Simulation summary

compound & symmetry & case & theory & result & measured \\
\hline
NiO$_{4}$W & P2/c, no. 13 & - & AM05 & volume 10.4 Å³/atom & volume = 10.65 Å³/atom (diffraction) \\
BaV$_{2}$O$_{6}$·H$_{2}$O & P2$_{1}$2$_{1}$2$_{1}$, no. 19 & r2SCAN-optimized structure & HSE & computed band gap 4.74 eV & - \\